revTPSS predicts that an Ag atom occupying a Pb lattice site (site 2 of 2) in Pb2HfTiO6 [R3m, no. 160] (Ag doping level: 25%) has a M_tot per cell of 1 μB and a maximum local spin moment of 0.336 μB.
PBE+D3 predicts that gamma-dimagnesium silicate has a volume of 9.5 Å³/atom. In experiments on it, the volume is 9.36 Å³/atom (diffraction).
r2SCAN+D3(BJ) predicts that a neutral S vacancy (site 1 of 3) in ZrSSe [P3m1, no. 156] (cell size N_atoms = 36) (remark: doubtful: the moment doesn't fit the electron count, so bands are partly filled on this k-mesh) has a M_tot per cell of 1.777 μB and a maximum local spin moment of 0.193 μB.
CHGNet 0.3.0 (machine-learned potential) gives the (0001) surface of 4H-Ag [P63/mmc] (4.7 Å film) a surface energy of 0.48 J/m2. As measured, Ag (Fm-3m) has a mean surface energy of 1.14 J/m².
PET-MAD-S 1.6 (machine-learned potential) predicts that Li2Pt [P6/mmm] has a volume of 13.3 Å³/atom. Experiment gives it a volume of 13.52 Å³/atom (diffraction).
DFT-LDA gives monostrontium ruthenate [Cmcm, no. 63] a calculated band gap E_g of 0.00 eV. As measured, SrRuO3 (Pnma) has a band gap of 0 eV (a metal, no gap).
GGA-PBE predicts that the (100) surface of NbCr3C4 [C2/m] (4.8 Å film) has a surface energy of 2.41 J/m2.
PET-OMat-S (machine-learned potential) gives the L11 NiCu(11-20) surface (6.3 Å thick film) a surface energy of 2.13 J/m2.
GGA-PBEsol gives Ga5NP3As [Imm2, no. 44] a volume of 18.5 Å³/atom.
GGA-PBE gives Co3Cu2 [Immm, no. 71] a net spin moment of 0.93 μB/atom.
GGA-PBEsol predicts that a neutral Ge-on-As antisite in a sheet of GeAsSe (cell size N_atoms = 24) has an ionisation energy of 5.28 eV.
HSE06@PBE gives the GaAl3As4(010) surface [Cm, no. 8] (6.0 Å thick film) an ionisation energy of 5.82 eV.
GGA-PBE gives a 2D sheet of HfSnS2Se2 [Pm, no. 6] (1-layer slab) (remark: doubtful: it includes the strain energy of another functional's geometry) an E_f of -0.86 eV per atom.
HSE06@PBE predicts that the (010) surface of Sn2Ge2SeTe3 [Cm] (6.5 Å film) has an electron affinity of 3.99 eV.
GGA-PBE predicts that the ScHfCu2(110) surface [P4/mmm, no. 123] (11.3 Å thick film) has a DOS near E_F (about ±0.2 eV) of 1.104 states/eV per atom.
rVV10 gives a Se atom occupying a Cl lattice site (site 1 of 2) in alpha-molybdenum(III) chloride (1 out of 24) a M_tot per cell of 1 μB and a maximum local spin moment of 1.287 μB.
GGA-PBE predicts that the TiWSi4(110) surface [F222, no. 22] (8.0 Å thick film) has a DOS near E_F (about ±0.2 eV) of 0.490 states/eV per atom.
GGA-PBE predicts that Nb2ZrTiO8 [I4/mmm] (remark: doubtful: it includes the strain energy of another functional's geometry) has an E_f of -2.71 eV per atom.
SCAN predicts that a neutral Te-on-Pb antisite in a sheet of PbSiCTe (36-atom cell, μ_i = μ_i(pure element)) (remark: doubtful: it includes the strain energy of another functional's geometry) has a defect formation energy of 0.05 eV.
r2SCAN+rVV10 gives Rb4MoSe2S2 [Cmm2] a calculated band gap E_g of 0.74 eV.
r²SCAN predicts that the rock-salt yttrium monosulphide(001) surface (21.8 Å thick film) has a DOS near E_F (about ±0.2 eV) of 0.395 states/eV per atom.
LAK gives ReWS3Se [P3m1, no. 156] (remark: doubtful: it includes the strain energy of another functional's geometry) an excess enthalpy over a mechanical mixture of P3m1 W2S3Se and P3m1 Re2S3Se of -22.77 meV per atom.
r²SCAN gives a 2D sheet of WMoSe3Te [C2/m, no. 12] (1-layer slab) (remark: doubtful) an electron affinity of 4.07 eV.
GGA-PBE predicts that the β-InGaO3(100) surface (19.0 Å thick film) (remark: doubtful: it includes the strain energy of another functional's geometry) has a surface energy of 0.35 J/m2.
GGA-PBEsol predicts that Ta4WC5 [C2/m, no. 12] has a calculated band gap E_g of 0.00 eV.
r2SCAN+D4 gives a 2D sheet of brucite MgH2O2 [P-3m1, no. 164] (N = 5 layers) an ionisation energy of 4.75 eV.
revTPSS gives a 2D sheet of Sn3S2Se4 an ionisation energy of 6.17 eV.
DFT-LDA predicts that the indium monoantimonide(110) surface (11.7 Å thick film) has an electron affinity of 4.35 eV. Measurements on it find an electron affinity of 4.59 eV (single crystal, (110) face, photoelectric threshold minus gap).
GGA-PBEsol predicts that a (100) slab of tungsten monophosphide (~8 Å thick, outermost P replaced by Sb) has an average nearest-neighbor distance ⟨d_NN⟩ of 2.511 Å, a height difference Δz between the highest and lowest atoms of 8.824 Å and a substituent–host NN distance in the slab of 2.878 Å.
PBE+D3(BJ) gives MnBi2Se2Te2 [R3m, no. 160] a hole effective mass (harmonic mean over directions) of 0.135 m0 and a maximum local spin moment of 4.210 μB.
optB88-vdW gives a neutral In vacancy (site 1 of 3) in In3AlO6 [R3] (40-atom cell, from the pure elements) (remark: doubtful: it includes the strain energy of another functional's geometry) a defect formation energy of 8.16 eV.
r²SCAN predicts that the D024 HfPd3(0001) surface [P63/mmc, no. 194] (11.6 Å thick film) (remark: doubtful) has a DOS near E_F (about ±0.2 eV) of 0.207 states/eV per atom.